Calculated properties

[DFT-LDA] Hg₃Zn₃P₄ (P4̄3m): calculated band gap = 0.00 eV
[GGA-PBE] pyrite-type zinc diselenide (remark: doubtful: it includes the strain energy of another functional's geometry): energy of formation = -0.32 eV/atom
[r²SCAN] Bi2SbTe3 (P-3m1): volume = 32.5 Å³/atom
[GGA-PBEsol] Pb₂SnTiSe₆ (Pmm2): density of states within about 0.2 eV of the Fermi level = 0.149 states/eV per atom
[GGA-PBEsol] SnSiO₄ (F4̄3m): energy of formation = -2.02 eV/atom
[SCAN] Bi₂TiAlO₆ (P4/mmm) (remark: doubtful: it includes the strain energy of another functional's geometry): energy of formation = -2.18 eV/atom
[GGA-PBEsol] Ge3Sb4 (P31c): volume = 30.3 Å³/atom
[GGA-PBE] cubic caesium lead fluoride, +2% biaxial strain parallel to (001) (remark: doubtful; without LO-TO splitting): top optical phonon = 142 cm-1
[GGA-PBEsol] TaW (Pm3̄m): volume = 16.5 Å³/atom
[GGA-PBEsol] La3Ti2N3O4 (I-4m2), at 12 GPa: lattice constant a = 3.830 Å, lattice constant c = 20.11 Å, density = 6.962 g/cm³, mean distance to the nearest neighbour = 2.090 Å, shortest distance from N to its first shell of neighbours = 1.890 Å, longest distance from N to its first shell of neighbours = 1.919 Å
[MACE-MPA-0 (machine-learned potential)] ScInGaAlO₆ (R3), -1.5% biaxial strain parallel to (0001): energy relative to the unstrained cell = 5.906 meV/atom, mean in-plane stress, positive in tension = -5.869 GPa
[PBE+D3(BJ)] K2AgF4 (C2/m) (remark: doubtful: it includes the strain energy of another functional's geometry): energy of formation = -2.09 eV/atom
[CHGNet 0.3.0 (machine-learned potential)] SrBaHf₂O₆ (P4/mmm), +0.8% biaxial strain parallel to (110) (remark: without LO-TO splitting): top optical phonon = 687 cm-1
[PBE+D3(BJ)] rhombohedral dibismuth triselenide: volume = 28.1 Å³/atom; vs experiment: volume 28.38 Å³/atom (diffraction)
[DFT-LDA] PbCd₅S₂Se₄ (Cm), +1.5% uniaxial strain parallel to [010]: mean electron mass = 0.18 m_e
[GGA-PBEsol] Al5BN6 (P3m1), at 5 GPa: volume = 9.5 Å³/atom
[mBJ] Zn₇S₆Se (Imm2): mean electron mass = 0.25 m_e
[PBE+U] Co₂Ni₂Nb₂O₉ (P3̄c1): net moment = 0.00 μB/atom
[r²SCAN] hcp elemental magnesium (P6₃/mmc), at a pressure of 8 GPa: change in volume = -13.81 %
[PBE+D3(BJ)] Sb2Se2Te (R-3m), -1.5% uniaxial strain along [1-100]: mean transverse strain = 0.498 %
[GGA-PBEsol] delafossite ScCuO₂ (R3̄m), at a pressure of 6 GPa: lowest optical phonon at the zone centre (negative if imaginary) = 127.5 cm⁻¹, mean electronic relative permittivity = 6.185, long-wavelength refractive index (mean over directions) = 2.487, birefringence (extraordinary less ordinary index) = -0.173
[GGA-PBE] Ir₂Pd₂Si₃Ge (Pm): volume = 15.1 Å³/atom
[HSE06@PBE] AlGa₃O₆ (R3), (101̄0)-plane biaxial strain: +1.6%, cell clamped out of plane: calculated band gap = 4.68 eV; vs experiment: Al0.5Ga1.5O3 (alloy, monoclinic beta, C2/m): band gap 5.15 eV (film, XPS energy loss onset)
[r²SCAN] Ga2PAs (P-4m2), +1% biaxial strain in the (100) plane: volume = 21.8 Å³/atom